rhombohedral Th₂CTe₂ (R3̄m, No. 166)
functional: r2SCAN+rVV10
V/N: 29.1 Å3/atom

tetragonal PdIrSe₂ (P4₂/m, No. 84)
functional: r2SCAN
V/N: 19.6 Å3/atom

monoclinic Ba₂IrPt₂B₂ (C2/m, No. 12)
functional: r2SCAN
V/N: 18.4 Å3/atom

trigonal Li₃CeSb₂ (P3̄m1, No. 164)
functional: r2SCAN
V/N: 22.8 Å3/atom

Sr2LaRuO6 (P21)
functional: r2SCAN
V/N: 14.6 Å3/atom

triclinic CsLuBiF₇ (P1, No. 1), without spin polarization
functional: r2SCAN
V/N: 17.8 Å3/atom

rhombohedral Li₁₀Si₂As (R3̄m, No. 166)
functional: PBE
V/N: 14.6 Å3/atom

tetragonal RbAgO (I4/mmm, No. 139)
functional: PBEsol
V/N: 23.8 Å3/atom
lab value: volume 23.74 Å³/atom (diffraction)

tetragonal LiMnZnAs₂ (I4̄, No. 82)
functional: r2SCAN
V/N: 19.6 Å3/atom

orthorhombic CsKBe₂O₃ (Fmm2, No. 42)
functional: r2SCAN
V/N: 16.3 Å3/atom

cubic TaTc (Pm3̄m, No. 221)
functional: r2SCAN
V/N: 15.9 Å3/atom
lab value: volume 15.96 Å³/atom (diffraction)

monoclinic TlV₂O₅ (Cc, No. 9)
functional: r2SCAN
V/N: 16.3 Å3/atom

triclinic Cs₉Ni₈O₁₇ (P1̄, No. 2)
functional: r2SCAN
V/N: 22.4 Å3/atom

monoclinic LaMn₆GaGe₅ (Cm, No. 8)
functional: r2SCAN
V/N: 16.5 Å3/atom

orthorhombic Re₃Os₆Pd (Amm2, No. 38)
functional: r2SCAN
V/N: 14.2 Å3/atom

hexagonal CaCdZn (P6₃/mmc, No. 194)
functional: r2SCAN
V/N: 23.6 Å3/atom

hexagonal phosphorus(III) chloride (P6₃, No. 173)
functional: r2SCAN+D4
V/N: 29.8 Å3/atom

trigonal silver(I) iodide (P3̄m1, No. 164)
functional: r2SCAN+D4
V/N: 32.5 Å3/atom
lab value: AgI (P6mm): volume 34.45 Å³/atom (diffraction)

trigonal lithium fluorosilicate (P312, No. 149)
functional: r2SCANh
V/N: 9.6 Å3/atom

tetragonal lead bismuth oxyiodide (P4/mmm, No. 123)
functional: r2SCAN+rVV10
V/N: 22.1 Å3/atom

monoclinic CsGaSe₃ (P2₁/c, No. 14)
functional: PBE
V/N: 35.8 Å3/atom
lab value: volume 32.34 Å³/atom (diffraction)

trigonal manganese(IV) oxide (P3̄1m, No. 162)
functional: r2SCAN
V/N: 8.9 Å3/atom
lab value: MnO2 (P42/mnm): volume 9.25 Å³/atom (diffraction)

ZrCCl8 (P-1)
functional: r2SCAN+rVV10
V/N: 26.4 Å3/atom

orthorhombic TlFe₂S₂ (Cmcm, No. 63)
functional: r2SCAN
V/N: 19.6 Å3/atom